First-principles data

Q: What does DFT (PBEsol) give for NiAgCo (P3m1) (remark: doubtful)?
A: The mean atomic volume is 12.7 Å^3/atom.

Q: What does DFT (PBE) give for TaVS5 (I4mm)?
A: The mean atomic volume is 31.9 Å^3/atom.

Q: What does r2SCAN+D3(BJ) give for PtTiSe$_{4}$ (P2/m)?
A: The mean atomic volume is 21.9 Å^3/atom.

Task: estimate the DFT (PBE) result for Sr2PdZnSi6 (Cm).
Answer: mean atomic volume 19.1 Å^3/atom

In experiments on unstrained BN (F-43m), the volume is 5.91 Å³/atom (diffraction).
Q: What does DFT (PBEsol) give for w-BN (under uniaxial strain of +2% in the [11$\bar{2}$0] direction)?
A: The mean atomic volume is 6.0 Å^3/atom.

Q: What does DFT (PBEsol) give for Ge$_{3}$N$_{4}$ (I$\bar{4}$3d) (+0.75% (111) biaxial strain)?
A: The mean atomic volume is 11.4 Å^3/atom.

Q: What does PET-OMAD-S (machine-learned potential) give for AlSc$_{3}$B$_{2}$N$_{6}$ (Cm) (pressure: 5 GPa)?
A: The mean atomic volume is 11.3 Å^3/atom.

Task: estimate the vdW-DF-C09 result for TaRu3 (Pm-3m) (+1.5% uniaxial strain along [110]).
Answer: mean atomic volume 14.5 Å^3/atom

As measured, Bi (R-3m) has a volume of 35.38 Å³/atom (diffraction).
Task: estimate the rSCAN result for Bi (P4/nmm).
Answer: mean atomic volume 34.5 Å^3/atom

Task: estimate the DFT (PBE) result for BaSr2Ti3O9 (P4/mmm).
Answer: mean atomic volume 12.5 Å^3/atom

Task: estimate the DFT (PBEsol) result for AlInMgO$_{4}$ (R3m) (under uniaxial strain of +1% in the [0001] direction).
Answer: mean atomic volume 11.2 Å^3/atom

Q: What does DFT (PBEsol) give for ordered In$_{0.5}$Ga$_{0.5}$P (P3m1) (+1.6% (0001) biaxial strain)?
A: The mean atomic volume is 23.2 Å^3/atom.